Simulation summary

With r²SCAN+D3(BJ), we obtain for As4S3O (space group P1) (-3% biaxial strain in the (001) plane) an atomic volume of 21 Å^3/atom.
As measured, unstrained Ta2Se (P4/nmm) has a volume of 18.67 Å³/atom (diffraction). With rVV10, we obtain for Ta2Se (space group P4/nmm) (+2% biaxial strain in the (001) plane) an atomic volume of 20 Å^3/atom.